When B20 PtAl (ε_[111] = +1.2%, uniaxial) is calculated with MACE-MPA-0 (machine-learned potential), the lowest optical-branch frequency at the BZ center (negative for an imaginary mode) is 84.13 1/cm.
We ran MACE-MPA-0 (machine-learned potential) on RuIn3 (P42/mnm, tetragonal) (ε_[110] = +2.4%, uniaxial) and found that its lowest optical-branch frequency at the BZ center (negative for an imaginary mode) is 48.99 1/cm.
We ran DFT-LDA on KBiO2 (C2/c, monoclinic) ((010) biaxial strain, ε = +3%) and found that its cell volume per atom is 18 Å³/atom. Experiment gives unstrained KBiO2 (C2/c) a volume of 18.92 Å³/atom (diffraction).
When rhombohedral KNbO3 (R3m) (+1.5% uniaxial strain along [1-100], other dimensions held) is calculated with hybrid DFT (HSE06), the calculated band-gap energy is 3.7 eV.
When BaSrAl4O8 (P1) is calculated with DFT (r2SCAN) (remark: doubtful: the cell and its end members may not have kept one structure), the SrAl2O4–BaAl2O4 mixing energy (C2 endmembers as reference) is 6.358 meV/atom.
When W2InGaO8 (Imm2, orthorhombic) is calculated with DFT (r2SCAN), the cell volume per atom is 11 Å³/atom.
We ran DFT-LDA on ZrNbRuC (P-6m2, hexagonal) and found that its cell volume per atom is 14 Å³/atom.
When Cd2Zn3SSe4 (R3m, rhombohedral) ((11-20) biaxial strain, ε∥ = -4.5%, ε⊥ = 0) is calculated with hybrid DFT (HSE06), the mean nearest-neighbour (NN) spacing is 2.393 Å, the distance from sulfur to the closest atom in its first coordination shell is 2.279 Å and the maximum first-shell bond length around sulfur is 2.467 Å.
When scheelite-type LuVO4 (I41/a) (-2.4% biaxial strain in the (110) plane) is calculated with hybrid DFT (HSE06), the calculated minimum direct band gap is 4.032 eV. In the lab, unstrained LuVO4 (I41/amd) shows a band gap of 3.87 eV (luminescence excitation spectra).
We ran DFT (PBEsol) on BaMgO2 (P4/nmm, tetragonal) (under 12 GPa pressure) and found that its cell volume per atom is 13 Å³/atom.
We ran r2SCAN+SOC on Sc2TiGa (P4/mmm, tetragonal) and found that its formation energy per atom is -0.3 eV/atom.
We ran DFT (PBEsol) on LiVTe2 (P63/mmc, hexagonal) ((0001) biaxial strain, ε = +1%) and found that its strain energy is 1.450 meV/atom and its average in-plane stress (tensile positive) is 1.149 GPa.
We ran DFT (r2SCAN) on Ga3AlAs2Sb2 (P3m1, trigonal) and found that its formation energy per atom is -0.3 eV/atom.
We ran DFT (PBEsol) on Cs2CaMgAs2 (P-4m2, tetragonal) and found that its lowest optical-branch frequency at the BZ center (negative for an imaginary mode) is 51.73 1/cm, its orientationally averaged electronic relative permittivity εr,∞ is 6.876, its average lattice thermal conductivity at 300 K is 1.201 W/m-K, its phonon thermal conductivity perpendicular to the c-axis at 300 K is 1.492 W/m-K, its lattice thermal conductivity in the c direction at 300 K is 0.621 W/m-K and its orientation-averaged phonon thermal conductivity at 300 K for isotopically pure material is 1.211 W/m-K.
We ran DFT (r2SCAN) on Ca2GdO3 (P-3m1, trigonal) (remark: not the ground state) and found that its bulk elastic modulus is 128 GPa.
We ran DFT (PBEsol) on Ga5Sb3N6As2 (P3m1, trigonal) and found that its ρ is 6.170 g/cm3, its mean nearest-neighbour (NN) spacing is 2.105 Å, its lattice parameter along the a axis is 3.269 Å, its lattice parameter c is 27.56 Å and its d_avg (Sb site to first-shell neighbours) is 2.384 Å.